When Rb3BO3 (space group Cmcm) is calculated with DFT-r2SCAN, the crystal density is 3.33 g/cm3 and the cohesion energy is 4.46 eV atom⁻¹. When the cesium gadolinium oxide CsGdO2 (space group P6_3/mmc) is calculated with r2SCAN+rVV10, the cell volume per atom is 18.8 Å3/atom. When Cd1 Na2 Se4 Si1 (space group I-42m) is calculated with HSE06+D3, the calculated minimum direct energy gap is 2.79 eV and the crystal density is 3.92 g/cm3. We ran DFT-r2SCAN on the (111) surface of titanium tungsten cobalt oxide Ti3WCo2O (space group Fd-3m) and found that its γ_surf is 2.45 J/m^2. We ran DFT-r2SCAN on the (211) surface of WPd12 (space group Im-3) and found that its work function is 4.70 eV. When the lithium copper aluminum sulfide LiCuAl2S4 (space group P2_1) is calculated with DFT-r2SCAN, the incompressibility is 66 GPa. Experiment gives Na3Sb (hexagonal, P63/mmc) a formation enthalpy of -227 kJ/mol (298 K). When cubic sodium antimonide is calculated with r2SCAN+rVV10, the ΔH_f is -0.55 eV atom⁻¹. When Al1 Ba1 Li1 Mg2 N4 Sr1 (space group P2_1/m) is calculated with DFT-HSE06, the calculated electronic band gap is 2.57 eV. When Cd2 Li6 Se12 Si3 Zn1 (space group Pc) is calculated with r2SCAN+rVV10, the shear modulus G is 16 GPa and the Young's modulus E is 42 GPa. We ran DFT-r2SCAN on the (023) surface of Ge1 O6 Zr2 (space group C2/c) and found that its γ_surf is 1.35 J/m^2. When the mercury cadmium palladium oxide Hg8Cd7PdO16 (space group P-1) is calculated with DFT-HSE06, the crystal density is 8.69 g/cm3 and the E_hull (compound itself excluded from the hull) is 33 meV/atom. We ran a hybrid's calculation of manganese's light (HSE06 ΔSCF on r2SCAN+U's structure, scaled to measurement) on Ba2 Mg1 O9 Sr1 Ta2 (space group P3m1) and found that its Mn²⁺ emission energy is 1.65 eV. When orthorhombic calcium titanate (space group Pnma) is calculated with DFT-r2SCAN, the net magnetization is 0.00 μ_B/atom. We ran DFT-r2SCAN on the hafnium zirconium nitride Hf9Zr12N22 (space group P-3m1) and found that its ΔH_f is -1.91 eV atom⁻¹. We ran r2SCAN+rVV10 on HgV2O6 (space group Ccce) and found that its net magnetization is 0.00 μ_B/atom. We ran r2SCAN+rVV10 on Al2 Cu2 Se1 Te3 (space group Pmn2_1) and found that its cell volume per atom is 25.5 Å3/atom. We ran DFT-r2SCAN on intermetallic ZrTi2Co3 (space group P4/mmm) and found that its formation energy E_f of the most favorable swap defect between two different elements is 0.21 eV. When Ba5Y8Mn4O21 (space group I4/m) is calculated with r2SCAN+U, the crystal density is 5.86 g/cm3 and the E_hull (compound itself excluded from the hull) is -1 meV/atom. We ran HSE06 with spin-orbit coupling on Ag2 Se4 Si1 Sr1 (space group I222) and found that its difference between the direct and fundamental band gaps (HSE06+SOC) is 0.37 eV and its spin–orbit lowering of the HSE06 gap E_g is 0.00 eV. When the lithium magnesium zirconium nitride Li12Mg3Zr6N14 (space group P-3) is calculated with DFT-r2SCAN, the ΔH_f is -1.23 eV atom⁻¹. When boron subarsenide (B6As) is calculated with RPBE (remark: −0.61 eV and −1.58 eV on other faces), the N adsorption energy (RPBE) is 0.15 eV. We ran DFT-r2SCAN on the palladium uranium selenide Pd2USe4 (space group I4_1/a) and found that its net magnetization is 0.29 μ_B/atom. We ran r2SCAN, against HSE06's band edges on interstitial F in Ca2WO5 (space group P21/c) and found that its donor level below the CBM is 2.56 eV, its distance of the deepest charge transition level from the closer band edge is 1.66 eV and its acceptor ionization energy ΔE_A from the valence band edge is 1.66 eV. When the (110) surface of ZrWCo4 (space group F-43m) is calculated with DFT-r2SCAN, the γ_surf is 2.74 J/m^2.